Calculated properties

Calculations on F6 Hf1 Li1 Tl1 in P312, trigonal with PET-OMat-S (machine-learned potential) yield a bulk modulus B_0 of 25 GPa.
Calculations on Cd1 Mg1 S2 Se2 Zn2 in Pm, monoclinic with DFT-PBEsol yield an atomic volume of 23 Å³/atom.
Calculations on Ag1 Cs1 Mg1 O2 in Cmme, orthorhombic with HSEsol yield a calculated minimum vertical band gap of 2.473 eV.
Calculations on CuAl3N2S2 in P-4m2 with HISS yield an atomic volume of 14 Å³/atom.
Calculations on Ba1 P2 V2 in I4/mmm, tetragonal with SOGGA11 yield a ΔE_f of -1.0 eV per atom.
With MACE-MPA-0+D3(BJ) (machine-learned potential), we obtain for Ca2 Cl6 Sr1 in P-62m, hexagonal a lowest q = 0 optical phonon frequency ν_opt (minus sign if imaginary) of -72.49 cm⁻¹.
Calculations on Bi4 Cd1 Sb4 Se1 in R3m, rhombohedral with DFT-PBEsol (remark: doubtful: it relaxed to a cell whose proportions differ from the given one's by over 8%) yield a DOS near E_F (about ±0.2 eV) of 0.229 states/eV per atom.
With MACE-MPA-0 (machine-learned potential), we obtain for β-MoB in Cmcm (+0.8% biaxial strain in the (001) plane) (remark: without LO-TO splitting) a top zone-centre optical mode of 678 cm⁻¹.
With DFT-r2SCAN, we obtain for 2H-SiC in P63mc (started as wurtzite) a bulk modulus B_0 of 228 GPa. In the lab, SiC (cubic, F-43m) shows a bulk modulus of 225 GPa.
With PET-MAD-S 1.6 (machine-learned potential), we obtain for Hf1 In1 Mg1 Pd1 in F-43m, cubic a lowest q = 0 optical phonon frequency ν_opt (minus sign if imaginary) of 45.38 cm⁻¹.
Calculations on Ga2SSe2 in Imm2 (+1% biaxial strain in the (001) plane) with PBEsol on HSE06 bands + SOC yield a one-third of the trace of the electron mobility tensor at room temperature of 348.7 cm² V⁻¹ s⁻¹, an electron mobility at room temperature averaged over directions in the strained plane of 350.6 cm² V⁻¹ s⁻¹, an electron mobility perpendicular to the strained plane at room temperature of 345.0 cm² V⁻¹ s⁻¹, a hole mobility μ_h at room temperature (averaged over directions) of 12.26 cm² V⁻¹ s⁻¹, an in-plane averaged hole mobility μ_h (strained plane, T = 300 K) of 13.62 cm² V⁻¹ s⁻¹ and a hole mobility perpendicular to the strained plane at room temperature of 9.536 cm² V⁻¹ s⁻¹.
With DFT-r2SCAN, we obtain for CaCd2O3 in P-3m1 a calculated E_g of 1.4 eV.
With DFT (LDA), we obtain for Al1 B1 In1 P3 in Pmn21, orthorhombic a ΔE_f of -0.2 eV per atom.
With DFT (LDA), we obtain for palladium(II) selenite in P21/m, monoclinic (-2.4% biaxial strain in the (001) plane, other dimensions held) a total energy per atom referenced to zero strain of 5.198 meV atom⁻¹ and a ⟨σ_∥⟩ (tension positive) of -2.197 GPa.
Calculations on Al2 In1 Re1 in I4/mmm, tetragonal (on the lattice of MnInAl2) with WC yield a calculated E_g of 0.0 eV.
Calculations on Al1 O3 Sr1 in Pm-3m, cubic (+1.5% shear strain between [110] and [001]) with revTPSS yield a calculated E_g of 0.0 eV.
With TASK, we obtain for B1 Ba1 F1 O3 Zn1 in P-6, hexagonal (+3% biaxial strain in the (11-20) plane, other dimensions held) a calculated E_g of 5.8 eV. Experiment gives unstrained B1 Ba1 F1 O3 Zn1 (P-6) an optical gap of 5.56 eV (UV cut-off).
With WC, we obtain for Pd1 Pt1 Ta2 in Cmmm, orthorhombic (+1.5% biaxial strain in the (001) plane) a DOS near E_F (about ±0.2 eV) of 0.644 states/eV per atom and an average v_F of 5.386 10⁵ m/s.
With DFT-HSE06, we obtain for Ga1 In1 S1 Te1 in Pm, monoclinic a calculated E_g of 1.4 eV.
Calculations on Br4 Ga1 In2 Na1 in P2/m, monoclinic (on the lattice of NaIn2GaI4) with DFT-r2SCAN (remark: without LO-TO splitting) yield a top zone-centre optical mode of 102 cm⁻¹.
Calculations on Al3 Cu1 Ni2 in P-3m1, trigonal with DFT (LDA) yield a ΔE_f of -0.6 eV per atom.
Calculations on Ga1 Pd2 Ta1 in P4/mmm, tetragonal with DFT-PBEsol yield an atomic volume of 15 Å³/atom.
With DFT-PBEsol, we obtain for gold in R-3m, rhombohedral an atomic volume of 17 Å³/atom. In experiments on Au (Fm-3m), the volume is 16.88 Å³/atom (293 K, diffraction).
Calculations on AgCu7 in P4/mmm with HSE12s yield an atomic volume of 13 Å³/atom.